Calculated properties

formula  symmetry  method  remark  result  observed
Fe6GaSi  P4/mmm  PET-OMat-S (machine-learned potential)  -  second-order elastic constant C44 132.8 GPa; νH 0.314  -
AlSb  P63/mmc  MACE-MPA-0 (machine-learned potential)  -  second-order elastic constant C44 23.20 GPa; νH 0.356; longitudinal sound velocity vl (polycrystalline) 3.742 km/s; transverse acoustic velocity vT in polycrystalline form 1.771 km/s; Debye temperature ΘD from the average sound velocity 206.7 K  AlSb (F-43m): Poisson's ratio = 0.268 (isotropic average of measured elastic constants), longitudinal speed of sound = 4.91 km/s, transverse speed of sound = 2.84 km/s, Debye temperature = 292 K (referred to 0 K)
Ta4CoSi  I422  MACE-MPA-0 (machine-learned potential)  -  second-order elastic constant C44 87.85 GPa; νH 0.330; longitudinal sound velocity vl (polycrystalline) 5.084 km/s; transverse acoustic velocity vT in polycrystalline form 2.562 km/s; Debye temperature ΘD from the average sound velocity 340.8 K  Ta4CoSi (P4/mcc): Debye temperature = 346 K (polycrystal, calorimetric, heat capacity at 0.6-10 K)
Zr8Bi  I4/mmm  SevenNet-l3i5 (machine-learned potential)  -  second-order elastic constant C44 16.42 GPa; νH 0.414; longitudinal sound velocity vl (polycrystalline) 3.695 km/s; transverse acoustic velocity vT in polycrystalline form 1.414 km/s; Debye temperature ΘD from the average sound velocity 165.7 K  -
MgHg3SeTe3  R3m  PET-OMAD-S (machine-learned potential)  -  second-order elastic constant C44 8.83 GPa; νH 0.384; longitudinal sound velocity vl (polycrystalline) 2.833 km/s; transverse acoustic velocity vT in polycrystalline form 1.229 km/s; Debye temperature ΘD from the average sound velocity 129.1 K  -
MgCoNi2N  P4/mmm  SevenNet-0 (machine-learned potential)  -  second-order elastic constant C44 23.55 GPa; νH 0.398; longitudinal sound velocity vl (polycrystalline) 4.980 km/s; transverse acoustic velocity vT in polycrystalline form 2.049 km/s; Debye temperature ΘD from the average sound velocity 310.4 K  -
CsNaPbF6  P312  SevenNet-0 (machine-learned potential)  -  second-order elastic constant C44 7.96 GPa; νH 0.284  -
CdZn4S4Se  I-4m2  PET-MAD-S 1.6 (machine-learned potential)  -  second-order elastic constant C44 37.22 GPa; νH 0.321; longitudinal sound velocity vl (polycrystalline) 4.827 km/s; transverse acoustic velocity vT in polycrystalline form 2.480 km/s; Debye temperature ΘD from the average sound velocity 298.4 K  -
MgSc4AgZn2  R-3m  MACE-MPA-0 (machine-learned potential)  -  second-order elastic constant C44 25.89 GPa; νH 0.284; longitudinal sound velocity vl (polycrystalline) 4.765 km/s; transverse acoustic velocity vT in polycrystalline form 2.618 km/s; Debye temperature ΘD from the average sound velocity 319.2 K  -
Ru3Co6Cu5  P3m1  r2SCAN meta-GGA  doubtful  second-order elastic constant C44 66.03 GPa; νH 0.327  -
CaZrO3  R-3  rigid-ion Morse (force field)  -  second-order elastic constant C44 62.76 GPa; νH 0.312; longitudinal sound velocity vl (polycrystalline) 7.228 km/s; transverse acoustic velocity vT in polycrystalline form 3.775 km/s; Debye temperature ΘD from the average sound velocity 522.7 K  -
ZrTi2TaGe2  P4mm  PET-MAD-S 1.6 (machine-learned potential)  -  second-order elastic constant C44 57.86 GPa; νH 0.370; longitudinal sound velocity vl (polycrystalline) 4.673 km/s; transverse acoustic velocity vT in polycrystalline form 2.126 km/s; Debye temperature ΘD from the average sound velocity 276.7 K  -
La2BiTe  I4_1/amd  PET-MAD-S 1.6 (machine-learned potential)  -  second-order elastic constant C44 10.37 GPa; νH 0.309; longitudinal sound velocity vl (polycrystalline) 3.263 km/s; transverse acoustic velocity vT in polycrystalline form 1.715 km/s; Debye temperature ΘD from the average sound velocity 173.8 K  -
Ir3Sn4  R-3m  PET-OMAD-S (machine-learned potential)  -  second-order elastic constant C44 78.89 GPa; νH 0.347; longitudinal sound velocity vl (polycrystalline) 4.101 km/s; transverse acoustic velocity vT in polycrystalline form 1.986 km/s; Debye temperature ΘD from the average sound velocity 244.4 K  -
Sc4RhNi2  R-3m  SevenNet-l3i5 (machine-learned potential)  -  second-order elastic constant C44 34.23 GPa; νH 0.394; longitudinal sound velocity vl (polycrystalline) 4.813 km/s; transverse acoustic velocity vT in polycrystalline form 2.012 km/s; Debye temperature ΘD from the average sound velocity 256.4 K  -
ZrNi2Cu  I4/mmm  MACE-MPA-0 (machine-learned potential)  -  second-order elastic constant C44 91.12 GPa; νH 0.325; longitudinal sound velocity vl (polycrystalline) 5.396 km/s; transverse acoustic velocity vT in polycrystalline form 2.750 km/s; Debye temperature ΘD from the average sound velocity 382.7 K  -
RbY2TlS4  P-6m2  MACE-MPA-0 (machine-learned potential)  -  second-order elastic constant C44 19.41 GPa; νH 0.262; longitudinal sound velocity vl (polycrystalline) 3.993 km/s; transverse acoustic velocity vT in polycrystalline form 2.266 km/s; Debye temperature ΘD from the average sound velocity 249.1 K  -
LiRaAgAs2  I-4m2  PET-MAD-S 1.6 (machine-learned potential)  -  second-order elastic constant C44 33.85 GPa; νH 0.258; longitudinal sound velocity vl (polycrystalline) 3.631 km/s; transverse acoustic velocity vT in polycrystalline form 2.072 km/s; Debye temperature ΘD from the average sound velocity 237.9 K  -
InGa3P3Sb  P3m1  DFT (PBEsol)  -  second-order elastic constant C44 30.59 GPa; νH 0.273; empirically predicted hardness HV 5.413 GPa; longitudinal sound velocity vl (polycrystalline) 4.905 km/s; transverse acoustic velocity vT in polycrystalline form 2.741 km/s; Debye temperature ΘD from the average sound velocity 317.5 K  -
Mg4Pd5Cu  P4/mmm  MACE-MPA-0 (machine-learned potential)  doubtful: the cell is unstable against strain in DFT  second-order elastic constant C44 61.37 GPa; νH 0.337  -
Cu2SnCl6  R3  SevenNet-l3i5+D3(BJ) (machine-learned potential)  -  second-order elastic constant C44 4.93 GPa; νH 0.322  -
TaW6  R-3  EAM (force field)  -  second-order elastic constant C44 137.9 GPa; νH 0.290; longitudinal sound velocity vl (polycrystalline) 5.046 km/s; transverse acoustic velocity vT in polycrystalline form 2.745 km/s; Debye temperature ΘD from the average sound velocity 361.1 K  -
ZnGeN2  R3m  PET-MAD-S 1.6 (machine-learned potential)  -  second-order elastic constant C44 78.49 GPa; νH 0.266; longitudinal sound velocity vl (polycrystalline) 6.811 km/s; transverse acoustic velocity vT in polycrystalline form 3.846 km/s; Debye temperature ΘD from the average sound velocity 563.8 K  -
LaH2I  P-3m1  PET-OMat-S+D3(BJ) (machine-learned potential)  -  second-order elastic constant C44 9.19 GPa; νH 0.257  -
SrPtGa3  I4mm  PET-OMat-S (machine-learned potential)  -  second-order elastic constant C44 27.98 GPa; νH 0.332; longitudinal sound velocity vl (polycrystalline) 3.602 km/s; transverse acoustic velocity vT in polycrystalline form 1.808 km/s; Debye temperature ΘD from the average sound velocity 218.3 K  -
In4GaAs4N  I4/m  PET-MAD-S 1.6 (machine-learned potential)  -  second-order elastic constant C44 41.32 GPa; frequency of the highest optical mode at Γ in the computed cell 381.8 cm-1; νH 0.249; longitudinal sound velocity vl (polycrystalline) 4.292 km/s; transverse acoustic velocity vT in polycrystalline form 2.482 km/s; Debye temperature ΘD from the average sound velocity 301.2 K  -
Zr2W2C3  R-3m  PET-OMat-S (machine-learned potential)  -  second-order elastic constant C44 68.79 GPa; νH 0.309; longitudinal sound velocity vl (polycrystalline) 6.001 km/s; transverse acoustic velocity vT in polycrystalline form 3.152 km/s; Debye temperature ΘD from the average sound velocity 448.1 K  -
HfCuZn  P-62m  PET-OMAD-S (machine-learned potential)  -  second-order elastic constant C44 89.93 GPa; νH 0.328; longitudinal sound velocity vl (polycrystalline) 4.184 km/s; transverse acoustic velocity vT in polycrystalline form 2.118 km/s; Debye temperature ΘD from the average sound velocity 284.5 K  -
YNbN2  P63/mmc  PET-OMat-S (machine-learned potential)  -  second-order elastic constant C44 158.1 GPa; νH 0.214; longitudinal sound velocity vl (polycrystalline) 7.695 km/s; transverse acoustic velocity vT in polycrystalline form 4.644 km/s; Debye temperature ΘD from the average sound velocity 661.7 K  -
Fr2NaAsBr6  Fm-3m  DFT (PBEsol)  -  second-order elastic constant C44 7.95 GPa; νH 0.271; longitudinal sound velocity vl (polycrystalline) 2.504 km/s; transverse acoustic velocity vT in polycrystalline form 1.403 km/s; Debye temperature ΘD from the average sound velocity 143.8 K  -
Au7Cu2  P-62m  PET-OMAD-S (machine-learned potential)  -  second-order elastic constant C44 26.80 GPa; νH 0.409; longitudinal sound velocity vl (polycrystalline) 3.416 km/s; transverse acoustic velocity vT in polycrystalline form 1.342 km/s; Debye temperature ΘD from the average sound velocity 180.1 K  -
Ba2Pt4InSn  P-3m1  DFT (PBEsol)  -  second-order elastic constant C44 14.89 GPa; νH 0.320; longitudinal sound velocity vl (polycrystalline) 3.059 km/s; transverse acoustic velocity vT in polycrystalline form 1.575 km/s; Debye temperature ΘD from the average sound velocity 179.3 K  -